| Compound | Space group | System | Functional | Remark | Result | experiment |
|---|---|---|---|---|---|---|
| In3AlSb4 | P3m1 | - | GGA-PBEsol | - | volumetric mass density 5.359 g cm⁻³; mean nearest-neighbour distance 2.762 Å; unit cell dimension a 4.534 Å; c-axis length 14.94 Å; average first-shell bond length around the Sb site 2.782 Å | - |
| MgZnAl₄O₈ | F4̄3m | +0.75% biaxial strain in the (001) plane | GGA-PBE | - | volumetric mass density 3.937 g cm⁻³; mean nearest-neighbour distance 1.935 Å; shortest center-to-vertex distance in the O coordination polyhedron 1.926 Å; maximum distance from O to its first-shell neighbors 1.978 Å; out-of-plane strain ε⊥ for the (001) orientation -0.819 % | - |
| SnSi2O6 | C222 | - | GGA-PBEsol | - | volumetric mass density 3.090 g cm⁻³; mean nearest-neighbour distance 1.651 Å; unit cell dimension a 5.207 Å; b-axis lattice constant 9.532 Å; c-axis length 5.865 Å; ⟨dNN⟩ (Sn site, 4-fold coordination) 1.932 Å | - |
| nickel | Im3̄m | - | GGA-PBE | - | volumetric mass density 8.885 g cm⁻³; mean nearest-neighbour distance 2.424 Å; unit cell dimension a 2.799 Å; shortest Ni nearest-neighbor distance 2.424 Å | Ni (bcc, Im-3m): a = 2.82 Å (film, for GaAs(001), epitaxial on GaAs(001), grown at 170 K); Ni (α): density 8.9 g/cm³ (293 K) |
| KV₂O₅ | Pmmn | - | GGA-PBEsol | - | volumetric mass density 3.210 g cm⁻³; mean nearest-neighbour distance 1.852 Å; unit cell dimension a 3.635 Å; b-axis lattice constant 11.15 Å; c-axis length 5.643 Å; ⟨dNN⟩ (K site, 8-fold coordination) 2.795 Å | - |
| ilmenite silver bismuthate | - | - | GGA-PBEsol | - | volumetric mass density 8.409 g cm⁻³; mean nearest-neighbour distance 2.172 Å; unit cell dimension a 5.703 Å; c-axis length 15.35 Å; ⟨dNN⟩ (Ag site, 3-fold coordination) 2.289 Å | density 8.18 g/cm³ (ilmenite-type, 296 K, from unit cell, neutron powder diffraction), a = 5.641, c = 16.118 Å (neutron powder diffraction) |
| LaScAl2O6 | Imm2 | - | GGA-PBE | - | volumetric mass density 5.286 g cm⁻³; mean nearest-neighbour distance 1.974 Å; unit cell dimension a 5.342 Å; b-axis lattice constant 7.475 Å; c-axis length 5.252 Å; ⟨dNN⟩ (Sc site, 5-fold coordination) 2.173 Å | - |
| Cs₂SiS₄ | C2/m | - | GGA-PBEsol | - | volumetric mass density 3.252 g cm⁻³; mean nearest-neighbour distance 2.491 Å; unit cell dimension a 14.52 Å; b-axis lattice constant 7.270 Å; c-axis length 9.712 Å; lattice parameter β (conventional cell) 122.8 deg | - |
| La₂YAlO₆ | P4/mmm | - | GGA-PBE | - | volumetric mass density 5.958 g cm⁻³; mean nearest-neighbour distance 2.126 Å; unit cell dimension a 4.143 Å; c-axis length 7.953 Å; ⟨dNN⟩ (Y site, 6-fold coordination) 2.113 Å | - |
| Pb2AsTaO6 | Amm2 | - | GGA-PBEsol | - | volumetric mass density 8.744 g cm⁻³; mean nearest-neighbour distance 1.961 Å; unit cell dimension a 8.151 Å; b-axis lattice constant 5.773 Å; c-axis length 6.185 Å; ⟨dNN⟩ (As site, 6-fold coordination) 2.157 Å | - |
| Fe₂MnNi₉ | Cmmm | - | GGA-PBEsol | - | volumetric mass density 8.994 g cm⁻³; mean nearest-neighbour distance 2.456 Å; unit cell dimension a 4.947 Å; b-axis lattice constant 14.83 Å; c-axis length 3.497 Å; ⟨dNN⟩ (Mn site, 12-fold coordination) 2.486 Å | - |
| Ga₃As₂Sb | P3m1 | - | GGA-PBEsol | doubtful | volumetric mass density 5.403 g cm⁻³ | - |
| Pb₆C₅Ge | R3 | - | GGA-PBEsol | - | volumetric mass density 9.498 g cm⁻³; mean nearest-neighbour distance 2.322 Å; unit cell dimension a 6.648 Å; c-axis length 18.85 Å; average first-shell bond length around the Pb site 2.313 Å | - |
| HfZrTiSe₆ | P3m1 | - | GGA-PBE | - | volumetric mass density 6.770 g cm⁻³; mean nearest-neighbour distance 2.647 Å; unit cell dimension a 4.960 Å; c-axis length 9.111 Å; average first-shell bond length around the Se site 3.030 Å | - |
| Nb₂Si₃C₅ | P3m1 | - | GGA-PBE | - | volumetric mass density 4.558 g cm⁻³; mean nearest-neighbour distance 1.961 Å; unit cell dimension a 3.200 Å; c-axis length 13.56 Å; ⟨dNN⟩ (Nb site, 4-fold coordination) 2.074 Å | - |
| InAgO | Cmme | - | DFT-LDA | - | volumetric mass density 7.705 g cm⁻³; mean nearest-neighbour distance 2.130 Å; unit cell dimension a 6.720 Å; b-axis lattice constant 8.641 Å; c-axis length 3.543 Å; ⟨dNN⟩ (Ag site, 2-fold coordination) 2.081 Å | - |
| PdIn₂ | Immm | - | GGA-PBEsol | - | volumetric mass density 9.646 g cm⁻³; mean nearest-neighbour distance 2.851 Å; unit cell dimension a 3.602 Å; b-axis lattice constant 3.651 Å; c-axis length 8.798 Å; ⟨dNN⟩ (Pd site, 12-fold coordination) 3.049 Å | - |
| MgZnO₂ | P4̄m2 | - | GGA-PBE | - | volumetric mass density 4.117 g cm⁻³; mean nearest-neighbour distance 1.991 Å; unit cell dimension a 3.284 Å; c-axis length 4.551 Å; ⟨dNN⟩ (O site, 4-fold coordination) 1.998 Å | - |
| TaBSi₂ | P3m1 | - | r²SCAN | - | volumetric mass density 7.496 g cm⁻³; mean nearest-neighbour distance 2.279 Å; unit cell dimension a 3.476 Å; c-axis length 5.249 Å; average first-shell bond length around the Si site 2.250 Å | - |
| Ge2ZrHfO6 | Amm2 | - | r²SCAN | - | volumetric mass density 6.079 g cm⁻³; mean nearest-neighbour distance 1.940 Å; unit cell dimension a 8.000 Å; b-axis lattice constant 5.790 Å; c-axis length 6.027 Å; ⟨dNN⟩ (Hf site, 4-fold coordination) 2.012 Å | - |
| gallium(III) oxide | R3̄ | - | GGA-PBE | - | volumetric mass density 5.899 g cm⁻³; mean nearest-neighbour distance 1.938 Å; unit cell dimension a 5.093 Å; c-axis length 14.09 Å; ⟨dNN⟩ (Ga site, 6-fold coordination) 2.036 Å | Ga2O3 (α, R-3c): density 6.44 g/cm³ (X-ray density) |
| Ga₄PAs₃ | R3m | - | r²SCAN | - | volumetric mass density 5.023 g cm⁻³; mean nearest-neighbour distance 2.415 Å; unit cell dimension a 3.968 Å; c-axis length 38.88 Å; ⟨dNN⟩ (Ga site, 4-fold coordination) 2.430 Å | - |
| MgZn₂O₃ | Cmc2₁ | Cmc21 order with 44% unlike pairs | GGA-PBE | - | volumetric mass density 4.561 g cm⁻³; mean nearest-neighbour distance 1.993 Å; unit cell dimension a 3.299 Å; b-axis lattice constant 17.04 Å; c-axis length 5.258 Å | - |
| LaSbO₃ | P2₁/m | - | GGA-PBE | - | volumetric mass density 6.208 g cm⁻³; mean nearest-neighbour distance 2.123 Å; unit cell dimension a 4.219 Å; b-axis lattice constant 5.525 Å; c-axis length 7.149 Å; lattice parameter β (conventional cell) 97.76 deg | - |
| B1 zinc(II) selenide | - | - | r²SCAN | - | volumetric mass density 6.376 g cm⁻³; mean nearest-neighbour distance 2.659 Å; unit cell dimension a 5.318 Å; ⟨dNN⟩ (Se site, 6-fold coordination) 2.659 Å | ZnSe (cubic, F-43m): density 5.26 g/cm³ |
| ferberite (iron(II) tungstate) | - | spins alternating (001) planes | GGA-PBEsol | - | volumetric mass density 7.832 g cm⁻³; mean nearest-neighbour distance 1.894 Å | FeWO4 (ferberite, P2/c): density 7.517 g/cm³ (298 K) |
| Ti3ZrSi4 | Pmmm | - | GGA-PBEsol | - | volumetric mass density 4.809 g cm⁻³; mean nearest-neighbour distance 2.633 Å; unit cell dimension a 3.688 Å; b-axis lattice constant 4.251 Å; c-axis length 7.646 Å; ⟨dNN⟩ (Zr site, 12-fold coordination) 2.807 Å | - |
| NiAs-type iron(II) telluride | - | - | GGA-PBE | - | volumetric mass density 8.205 g cm⁻³; mean nearest-neighbour distance 2.612 Å; unit cell dimension a 4.115 Å; c-axis length 5.064 Å; ⟨dNN⟩ (Te site, 6-fold coordination) 2.692 Å | a = 3.808, c = 5.662 Å (NiAs type); FeTe (P4/nmm): density 6.8 g/cm³ |
| InB3N4 | C2/m | - | rev-vdW-DF2 | - | volumetric mass density 3.974 g cm⁻³; mean nearest-neighbour distance 1.531 Å; unit cell dimension a 13.44 Å; b-axis lattice constant 2.630 Å; c-axis length 9.930 Å; lattice parameter β (conventional cell) 104.5 deg | - |
| antiperovskite La₃AlC | - | - | GGA-PBEsol | - | volumetric mass density 5.599 g cm⁻³; mean nearest-neighbour distance 2.778 Å; unit cell dimension a 5.132 Å; ⟨dNN⟩ (Al site, 12-fold coordination) 3.629 Å | - |
| Hf₂MoTiO₈ | Pm | - | GGA-PBEsol | not the ground state | volumetric mass density 8.092 g cm⁻³; mean nearest-neighbour distance 2.008 Å; unit cell dimension a 5.267 Å; b-axis lattice constant 3.351 Å; c-axis length 7.547 Å; lattice parameter β (conventional cell) 104.4 deg | - |
| InGa₃N₃Sb | Pmm2 | - | GGA-PBE | - | volumetric mass density 6.306 g cm⁻³; mean nearest-neighbour distance 2.134 Å; unit cell dimension a 3.286 Å; b-axis lattice constant 7.865 Å; c-axis length 4.969 Å; ⟨dNN⟩ (N site, 4-fold coordination) 2.070 Å | - |